- Bi6IrO12 (R-3): DFT-PBEsol atomic volume 14.7 Å³ per atom
- Bi$_{2}$K$_{4}$Zn (R$\bar{3}$m): r2SCAN+rVV10 atomic volume 43.7 Å³ per atom [experiment: Bi2K4Zn (C2221): volume = 40.82 Å³/atom (293 K, diffraction)]
- Ag$_{3}$GaSc$_{4}$ (P4/mmm): DFT (r2SCAN) atomic volume 19.6 Å³ per atom
- Mo$_{12}$Na$_{2}$O$_{48}$Zn$_{11}$ (P1): hybrid DFT (HSE06) atomic volume 14.7 Å³ per atom
- Mg4TeS3 (R3m): r2SCAN+rVV10 atomic volume 24.9 Å³ per atom
- BaP$_{3}$Pd$_{5}$ (Cmcm): DFT (r2SCAN) atomic volume 17.5 Å³ per atom
- In$_{4}$Se$_{4}$Sn (Pa$\bar{3}$): r2SCAN0 atomic volume 29.4 Å³ per atom
- N$_{5}$Ta$_{3}$ (Cmcm): HSE06+D3 atomic volume 12.5 Å³ per atom [experiment: volume = 12.73 Å³/atom (diffraction)]
- Ca2La3N4 (C2/m): DFT (LDA) atomic volume 18.8 Å³ per atom
- AlNOZn (Pca2$_{1}$): hybrid DFT (HSE06) atomic volume 11.1 Å³ per atom
- BaMg$_{2}$S$_{3}$ (Immm): r2SCAN+rVV10 atomic volume 22.9 Å³ per atom
- YAl7N8 (Cm): DFT (r2SCAN) atomic volume 11.3 Å³ per atom
- CuIn$_{3}$P$_{2}$Se$_{2}$ (P$\bar{4}$m2): r2SCAN+rVV10 atomic volume 24.9 Å³ per atom
- Ag2BiCuTe4 (I-42m): r2SCAN+rVV10 atomic volume 31.4 Å³ per atom
- AlCd$_{2}$CuS$_{2}$Se$_{2}$ (Cm): r2SCAN+rVV10 atomic volume 24.3 Å³ per atom
- Al$_{7}$Au$_{4}$Sc$_{3}$ (C2/m): DFT (r2SCAN) atomic volume 17.7 Å³ per atom
- IrAs2 (P-1): r2SCAN+D4 atomic volume 18.9 Å³ per atom [experiment: IrAs2 (P21/c): volume = 17.34 Å³/atom (diffraction)]
- SeSi (Cmc2$_{1}$): r2SCANh atomic volume 25.6 Å³ per atom
- LaRh3Sb2 (C2/m): DFT (r2SCAN) atomic volume 20.1 Å³ per atom
- LiCaAl3N4 (I41/a): hybrid DFT (HSE06) atomic volume 11.0 Å³ per atom [experiment: volume = 11.13 Å³/atom (293 K, diffraction)]
- GeLi$_{2}$O$_{4}$Zn (Pc): r2SCANh atomic volume 10.7 Å³ per atom
- Sc4ZrN5 (I4/mmm): DFT (r2SCAN) atomic volume 11.5 Å³ per atom
- TiTaSbO6 (Cc): r2SCANh atomic volume 12.2 Å³ per atom
- Ga$_{3}$Y (Pm$\bar{3}$m): DFT (r2SCAN) atomic volume 19.2 Å³ per atom
- BaCa$_{3}$La$_{2}$O$_{12}$Sb$_{2}$ (P1): r2SCANh atomic volume 14.1 Å³ per atom
- Ba2Ta2O7 (Cmcm): DFT (r2SCAN) atomic volume 14.8 Å³ per atom
- Ga2GeSe (I-42d): DFT (r2SCAN) atomic volume 23.8 Å³ per atom
- GaGe$_{3}$Pr$_{4}$ (Pmm2): r2SCAN+rVV10 atomic volume 25.8 Å³ per atom
- PrRh5P2 (Immm): DFT (r2SCAN) atomic volume 15.6 Å³ per atom
- BaCoO$_{2}$ (P3$_{1}$21): r2SCAN+U atomic volume 16.8 Å³ per atom [experiment: volume = 16.62 Å³/atom (diffraction)]
- Mo2BC (Cmcm): DFT (r2SCAN) atomic volume 10.3 Å³ per atom
- AsInTeZn (I2$_{1}$2$_{1}$2$_{1}$): DFT (r2SCAN) atomic volume 28.5 Å³ per atom